Calculated properties

GeSe2 [P41212, No. 92] / PBEsol+D3(BJ) / hole conductivity effective mass (directional harmonic mean): 0.654 m_0
La3AgO6 [P2/m] / vdW-DF2 / hole conductivity effective mass (directional harmonic mean): 2.955 m_0
TaCrIr6 [P4/mmm, No. 123] / LDA+SOC / magnetic moment: 0.14 μ_B/atom
2H-VTe2 / rVV10 / average volume per atom: 26.6 Å³/atom; vs experiment: VTe2 (C2/m): volume = 24.47 Å³/atom (diffraction)
Mo2IrCu2Pt3 [Pmm2, No. 25] / HSE06 / electronic density of states near the Fermi level (within about 0.2 eV): 0.637 states/eV per atom
CdGe3C2 [P3m1, No. 156] / PET-OMat-S (machine-learned potential) (remark: without LO-TO splitting) / highest optical phonon frequency at Γ: 697 1/cm
Ti2Sn [P63/mmc, No. 194], (10-10) plane strained biaxially by -2.4% / PBEsol+DMFT / calculated VBM–CBM gap: 0.00 eV
Mg3Ni2In2 [R-3m, No. 166] / PBEsol (remark: without LO-TO splitting) / highest optical phonon frequency at Γ: 306 1/cm
Ti2HfVN4 [R3m, No. 160], (0001) plane strained biaxially by +3% / MACE-MPA-0 (machine-learned potential) / energy relative to the unstrained structure: 22.35 meV atom⁻¹ / average in-plane stress (tensile positive): 11.96 GPa
NiCu6 [C2/m, No. 12], -0.75% [010] uniaxial strain / PBEsol / electronic density of states near the Fermi level (within about 0.2 eV): 0.432 states/eV per atom / energy relative to the unstrained structure: 0.309 meV atom⁻¹ / σ (uniaxial, tension positive): -1.312 GPa
CTe2 [Pbcn, No. 60], biaxially strained by +1.6% in the (001) plane, cell otherwise fixed / GW (G0W0@r2SCAN) / calculated smallest direct gap: 2.559 eV
Y2NiZn [P4/mmm, No. 123] / SevenNet-l3i5 (machine-learned potential) / bulk elastic modulus: 67 GPa
Ba2ZrBiO6 [P21/c, No. 14] / SevenNet-l3i5 (machine-learned potential) (remark: doubtful) / average volume per atom: 16.3 Å³/atom
ordered Pb2SnSe0.5Te2.5 [P3m1, No. 156] / HSE06 (remark: doubtful) / hole conductivity effective mass (directional harmonic mean): 0.094 m_0
PdGeS3 [C2/m, No. 12] / r2SCAN+rVV10 / average volume per atom: 21.3 Å³/atom
MgHf2N [R-3m, No. 166], input structure in space group R-3m / PBEsol / formation energy per atom: -0.97 eV/atom
ordered Cd0.6Hg0.4Se0.6Te0.4 [R3m, No. 160], at 4 GPa / SOGGA / average volume per atom: 22.8 Å³/atom
TaPdTe4 [Cm, No. 8] / BEEF-vdW / electronic density of states near the Fermi level (within about 0.2 eV): 0.565 states/eV per atom
γ′-Co4N, +1% [001] uniaxial strain / AM05+SOC / electronic density of states near the Fermi level (within about 0.2 eV): 1.363 states/eV per atom / highest spin magnetic moment among all atomic sites: 1.896 μB / largest absolute orbital contribution to an atom's magnetic moment: 0.148 μB; vs experiment: Co4N (Pm-3m): ordered moment = 1.43 μB (film, for Co, 300 K, XMCD)
Sr2WTiO6 [C2/m, No. 12], under uniaxial strain of -2.4% in the [100] direction, other dimensions fixed / r²SCAN / electronic density of states near the Fermi level (within about 0.2 eV): 0.280 states/eV per atom / energy relative to the unstrained structure: 7.834 meV atom⁻¹ / σ (uniaxial, tension positive): -8.109 GPa
AuCuBi2O2S2 [P-4m2] / rev-vdW-DF2 (remark: doubtful: the gap is so narrow that the bands may be inverted) / CBM effective mass: 0.26 m_0
ordered Ta0.8Nb0.2Se2 [Cm, No. 8] / BEEF-vdW / average volume per atom: 24.0 Å³/atom
RhNiCu3Al5 [P4mm, No. 99] / HSE06 (remark: without LO-TO splitting) / highest optical phonon frequency at Γ: 368 1/cm
HgN4H8Cl2 [C2/m] / HSE06+BSE / E_b (lowest direct exciton): 0.886 eV / optical reflectance for 589 nm light: 9.862 % / n at 589 nm: 1.916